BEEF-vdW gives AgCu2Sn4 (C2/m) a density of states within about 0.2 eV of the Fermi level of 0.367 states/eV per atom.
DFT (LDA) gives Na2 Te5 (C2/m) a density of states within about 0.2 eV of the Fermi level of 0.083 states/eV per atom.
DFT (r2SCAN) gives Cu1 Rh8 (I4/mmm) (+3% shear strain between [001] and [100]) a density of states within about 0.2 eV of the Fermi level of 1.641 states/eV per atom, an energy relative to the unstrained cell of 5.963 meV/atom and a shear stress of 4.650 GPa.
GAM gives Au1 Ba5 Zn4 (P4/mmm) a density of states within about 0.2 eV of the Fermi level of 0.958 states/eV per atom.
DFT-PBEsol predicts that Be1 Cd3 S3 Se1 (P4/mmm) has a density of states within about 0.2 eV of the Fermi level of 0.136 states/eV per atom, a shear modulus (Hill average) of 40.72 GPa, a Young's modulus (Hill average) of 105.5 GPa, an elastic constant C11 of 142.2 GPa, an elastic constant C12 of 54.90 GPa and an elastic constant C13 of 56.42 GPa.
Experiment gives Fe2AlB2 (Cmmm) an ordered moment of 1.22 μB (for Fe, 5 K, SQUID saturation magnetization per Fe atom). DFT (r2SCAN) gives Fe2AlB2 (Cmmm) a density of states within about 0.2 eV of the Fermi level of 0.141 states/eV per atom, a spin polarisation near the Fermi level of 64.93 % and a largest spin moment on one atom of 1.603 μB.
TPSS predicts that bcc chromium (-0.5% biaxial strain in the (001) plane) has a density of states within about 0.2 eV of the Fermi level of 0.676 states/eV per atom, a mean Fermi velocity of 5.433 10⁵ m/s, an energy relative to the unstrained cell of 1.086 meV/atom and a mean in-plane stress, positive in tension of -3.031 GPa.
DFT (LDA) gives Al5 Co4 Pt1 (P4/m) a density of states within about 0.2 eV of the Fermi level of 0.601 states/eV per atom, a spin polarisation near the Fermi level of 25.81 % and a largest spin moment on one atom of 0.259 μB.
SCAN+rVV10 predicts that Cd6 Ni1 (R-3m) (on the lattice of NiAg6) has a density of states within about 0.2 eV of the Fermi level of 0.209 states/eV per atom.
DFT (r2SCAN) predicts that Co1 Cu3 (Immm) has a density of states within about 0.2 eV of the Fermi level of 0.441 states/eV per atom, a mean Fermi velocity of 5.067 10⁵ m/s, a spin polarisation near the Fermi level of -35.28 % and a largest spin moment on one atom of 1.943 μB.
HSE03 predicts that Zr4InSiC2 (P-6m2) has a density of states within about 0.2 eV of the Fermi level of 0.334 states/eV per atom.
DFT (r2SCAN) gives Bi2 K1 O6 Ru1 (R3) (-3.6% biaxial strain in the (0001) plane, other dimensions held) a density of states within about 0.2 eV of the Fermi level of 0.397 states/eV per atom, a spin polarisation near the Fermi level of -31.35 % and a largest spin moment on one atom of 1.561 μB.
hybrid DFT (HSE06) predicts that Hg1 Pb3 Te4 (P4/mmm) (remark: doubtful: the average over energy may be far from the value at the Fermi level itself, and can even change the other way) has a density of states within about 0.2 eV of the Fermi level of 0.251 states/eV per atom.
BLYP predicts that Ag6 Ga1 Zn1 (P-6m2) (remark: doubtful: the k-mesh, or the interpolation on it, may be too coarse) has a density of states within about 0.2 eV of the Fermi level of 0.291 states/eV per atom.
DFT (r2SCAN) predicts that Co2 Fe1 Sn1 (P4/mmm) (+1.6% biaxial strain in the (001) plane, other dimensions held) has a density of states within about 0.2 eV of the Fermi level of 0.212 states/eV per atom, a mean Fermi velocity of 7.191 10⁵ m/s, a spin polarisation near the Fermi level of 36.15 %, a largest spin moment on one atom of 3.188 μB, an energy relative to the unstrained cell of 7.416 meV/atom and a mean in-plane stress, positive in tension of 5.606 GPa.
DFT-PBEsol gives La3 Mg1 O1 (Pm-3m) (+1% uniaxial strain along [001]) a density of states within about 0.2 eV of the Fermi level of 0.773 states/eV per atom, an energy relative to the unstrained cell of 0.653 meV/atom and a uniaxial stress, positive in tension of 0.857 GPa.
DFT (r2SCAN) gives Co1 H6 K2 Mg1 (P-3m1) (at 2.5 GPa) a density of states within about 0.2 eV of the Fermi level of 0.292 states/eV per atom.
PBEsol+SOC predicts that Cr1 Mn1 V2 (Fm-3m) has a density of states within about 0.2 eV of the Fermi level of 0.640 states/eV per atom.
r²SCAN+rVV10 predicts that Ag2 Rh5 (I4/mmm) has a density of states within about 0.2 eV of the Fermi level of 1.098 states/eV per atom.
WC predicts that Hf1 Ru1 Ta6 (I4/mmm) has a density of states within about 0.2 eV of the Fermi level of 0.965 states/eV per atom.
vdW-DF3-opt2 gives Co2 Sb2 Zr1 (P-3m1) (at 3 GPa) a density of states within about 0.2 eV of the Fermi level of 0.772 states/eV per atom.
As measured, unstrained TmMn2Ge2 (I4/mmm) has an ordered moment of 6.63 μB (polycrystal, for Tm, 2 K, neutron powder diffraction). hybrid DFT (HSE06) gives TmMn2Ge2 (I4/mmm) (+3% biaxial strain in the (110) plane, other dimensions held) a density of states within about 0.2 eV of the Fermi level of 0.222 states/eV per atom, a spin polarisation near the Fermi level of -26.88 % and a largest spin moment on one atom of 3.781 μB.
DFT (r2SCAN) predicts that In1 N1 Sc2 (R-3m) (+2% uniaxial strain along [0001], other dimensions held) has a density of states within about 0.2 eV of the Fermi level of 0.502 states/eV per atom, a mean Fermi velocity of 4.694 10⁵ m/s, an energy relative to the unstrained cell of 4.210 meV/atom and a uniaxial stress, positive in tension of 4.071 GPa.
vdW-DF-C09 gives Bi1 Ni1 Rh1 Sb1 Sr1 (P4/nmm) a density of states within about 0.2 eV of the Fermi level of 0.727 states/eV per atom.
hybrid DFT (HSE06) gives PbRhO3 (P63/mmc) a density of states within about 0.2 eV of the Fermi level of 0.407 states/eV per atom.
DFT (r2SCAN) predicts that Ca1 Co1 P2 Rh4 (Immm) (on the lattice of SrCoRh4P2) has a density of states within about 0.2 eV of the Fermi level of 0.564 states/eV per atom.
DFT (r2SCAN) gives Al1 Ga1 Ni2 Sr1 (I-4m2) a density of states within about 0.2 eV of the Fermi level of 0.612 states/eV per atom.
hybrid DFT (HSE06) predicts that Al3 Co2 Mn1 (P4/mmm) (remark: doubtful: the cell isn't fully relaxed) has a density of states within about 0.2 eV of the Fermi level of 0.232 states/eV per atom, a spin polarisation near the Fermi level of 3.98 % and a largest spin moment on one atom of 4.032 μB.
DFT (r2SCAN) predicts that Fe5 Ni1 Pt4 (P4/mmm) (-1.5% uniaxial strain along [001]) has a density of states within about 0.2 eV of the Fermi level of 0.682 states/eV per atom, a spin polarisation near the Fermi level of -60.87 %, a largest spin moment on one atom of 3.273 μB and a uniaxial stress, positive in tension of -2.666 GPa.
DFT (LDA) gives Co2 Ga1 Hf2 Pt2 Zn1 (P-4m2) a density of states within about 0.2 eV of the Fermi level of 0.788 states/eV per atom, a spin polarisation near the Fermi level of -23.98 % and a largest spin moment on one atom of 0.579 μB.
WC predicts that Al1 Au2 (P63/mmc) has a density of states within about 0.2 eV of the Fermi level of 0.237 states/eV per atom.
OFR2 predicts that B2 Nb3 (P4/mbm) has a density of states within about 0.2 eV of the Fermi level of 0.284 states/eV per atom.